DFT results

L10 VIr (P4/mmm), +3.6% shear strain between [110] and [001] by r²SCAN (remark: without LO-TO splitting) => highest Γ-point phonon frequency 251 1/cm
MgTi2Cr (P4/mmm), on the lattice of MgTi2Mo by r²SCAN (remark: without LO-TO splitting) => highest Γ-point phonon frequency 296 1/cm
Nb (Fddd, No. 70) by HSE (remark: without LO-TO splitting) => highest Γ-point phonon frequency 224 1/cm
BaSi₂ (P4₃32, No. 212), +1.5% [001] uniaxial strain, lateral dimensions fixed by SevenNet-l3i5 (machine-learned potential) (remark: without LO-TO splitting) => highest Γ-point phonon frequency 227 1/cm; vs measured: BaSi2 (orthorhombic, Pnma): highest zone-centre phonon = 486 cm⁻¹ (film, Raman microscopy)
gahnite (ZnAl₂O₄), -2.25% [111] uniaxial strain, lateral dimensions fixed by r²SCAN (remark: without LO-TO splitting) => highest Γ-point phonon frequency 803 1/cm; vs measured: unstrained ZnAl2O4 (Fd-3m): highest zone-centre phonon = 758 cm⁻¹ (single crystal, Raman)
K2MgSnSe4 (I-4) by r²SCAN (remark: without LO-TO splitting) => highest Γ-point phonon frequency 302 1/cm
RbK₂ReO₄ (I4̄, No. 82), ε_biax = +1.6% in the (001) plane, all other strains zero by r²SCAN (remark: without LO-TO splitting) => highest Γ-point phonon frequency 852 1/cm
CsK₂Cu₃As₂ (R3̄m, No. 166), at 2 GPa by GGA-PBEsol (remark: without LO-TO splitting) => highest Γ-point phonon frequency 306 1/cm
AlInGa2N2As2 (Pm), +4.5% biaxial strain in the (001) plane by PET-OMat-S (machine-learned potential) (remark: without LO-TO splitting) => highest Γ-point phonon frequency 497 1/cm
B-V₂O₅, under biaxial strain of +1.5% in the (010) plane by GGA-PBEsol (remark: without LO-TO splitting) => highest Γ-point phonon frequency 939 1/cm; vs measured: unstrained V2O5 (layered V2O5 (PDF 41-1426), Pmmn): highest zone-centre phonon = 996 cm⁻¹ (powder, operando Raman spectroscopy)
Pb₂CdSn₂S₅ (R3̄m, No. 166) by DFT-LDA (remark: without LO-TO splitting) => highest Γ-point phonon frequency 240 1/cm
HfIrCu4 (F-43m) by GGA-PBEsol (remark: without LO-TO splitting) => highest Γ-point phonon frequency 373 1/cm
TeS₂ (R3̄m, No. 166), under biaxial strain of -3% in the (0001) plane by HSE06+D3 (remark: without LO-TO splitting) => highest Γ-point phonon frequency 335 1/cm
CoAuCu (P3m1, No. 156), under biaxial strain of +2% in the (112̄0) plane by r²SCAN (remark: without LO-TO splitting) => highest Γ-point phonon frequency 222 1/cm
Y6Pd2LiZn3 (I4mm), on the lattice of Y6Pd2LiAg3 by r²SCAN (remark: without LO-TO splitting) => highest Γ-point phonon frequency 333 1/cm
MoNi₆Zn (P4/mmm, No. 123), at the lattice parameters of MoPd₆Zn by HSE (remark: without LO-TO splitting) => highest Γ-point phonon frequency 196 1/cm